Calculated properties

Formula; Space group; Case; Method; Cell volume per atom [A^3/atom]; expt.
HfZrNbTe6; P3m1; -; rVV10; 30.0; -
CaLa; P-3m1; -; PBEsol; 37.7; -
orthorhombic Ca3SSe2; Immm, orthorhombic; -; r2SCAN; 25.1; -
LiHF; C2/m; -; rev-vdW-DF2; 9.1; -
orthorhombic CaRh2Sn2Sr; Imma, orthorhombic; -; HISS; 24.4; -
triclinic AuBr3; P-1, triclinic; pressure: 4.5 GPa; LDA; 23.5; AuBr3 (P21/c) at ambient pressure: volume 30.66 Å³/atom (diffraction)
GdYIr3Ga; R3m; -; r2SCAN; 17.9; -
orthorhombic As3Ga5N2; Imm2, orthorhombic; -; r2SCAN; 17.5; -
rhombohedral Pt6SeTe3; R3, rhombohedral; -; rev-vdW-DF2; 20.8; -
hexagonal CuNi; P-6m2, hexagonal; -; vdW-DF2; 12.4; -
MgZnO2; P4/mmm; at 5 GPa; rigid-ion Morse (force field); 9.0; -
tetragonal AuNb2; P4/nmm, tetragonal; -; MACE-MPA-0 (machine-learned potential); 18.0; -
monoclinic BeCl3Cs; C2/m, monoclinic; -; optPBE-vdW; 28.7; -
tetragonal Ba2HfO6Zr; P4/mmm, tetragonal; -; PBEsol; 14.4; -
cubic CoS; F-43m, cubic; -; r2SCAN; 14.9; CoS (P63/mmc): volume 12.66 Å³/atom (diffraction)
tetragonal GeP4PbZn2; I-4, tetragonal; -; PBEsol; 21.5; -